WMoSe$_{4}$ in P$\bar{6}$m2, No. 187, under biaxial strain of +1.5% in the (0001) plane by PBE+D3(BJ) -> lattice constant a 3.329 angstrom, c-axis lattice parameter 12.68 angstrom, D$_{calc}$ 8.127 g/cm³, avg. NN distance r$_{NN}$ 2.542 angstrom, shortest Mo nearest-neighbour distance 2.538 angstrom, longest Mo–neighbour distance in the first coordination sphere 2.538 angstrom
SiS$_{2}$ in P2$_{1}$/c, No. 14, under biaxial strain of +1.5% in the (100) plane by PBE+D3(BJ) -> atomic volume 22.9 Å³/atom; vs experimental value: unstrained SiS2 (I-42d): volume 21.34 Å³/atom (diffraction)
NiCuAl in P3m1, No. 156, under biaxial strain of +3.6% in the (10$\bar{1}$0) plane by EAM (force field) -> energy relative to the unstrained structure 11.19 meV per atom, average in-plane stress (tensile positive) 3.865 GPa
β-Si3N4 in P63/m, -2% biaxial strain in the (10-10) plane by DFT-PBE -> harmonic mean of the directional hole effective masses 1.045 m_e, energy relative to the unstrained structure 12.41 meV per atom, average in-plane stress (tensile positive) -9.525 GPa